GaNb4Se8 (F-43m): calculated and measured properties

Volume. Calculations give 22.21 Å³/atom with r2SCAN meta-GGA, 21.39 Å³/atom with GGA-PBEsol, 22.69 Å³/atom with PET-OMat-S (machine-learned potential) and 22.48 Å³/atom with GGA-PBE. Measurements give 21.76 Å³/atom (diffraction).

Band gap. Calculations give 0.35 eV with HSE06 hybrid DFT, 0.00 eV with GGA-PBEsol, 0.00 eV with r2SCAN meta-GGA, 0.00 eV with GGA-PBE and 0.00 eV with DFT-LDA. In the lab it is 0.12 eV (cubic lacunar spinel (high-temperature phase), single crystal, four-probe dc resistivity).

Lattice constant a. Calculations give 10.36 Å with GGA-PBEsol, 10.48 Å with r2SCAN meta-GGA and 10.53 Å with GGA-PBE. In the lab it is 10.42 Å (300 K, synchrotron powder X-ray diffraction at ambient pressure), 10.414 Å (lacunar spinel, high-temperature cubic, single crystal, 70 K, single-crystal synchrotron XRD) and 10.44 Å (powder, 300 K, X-ray diffraction).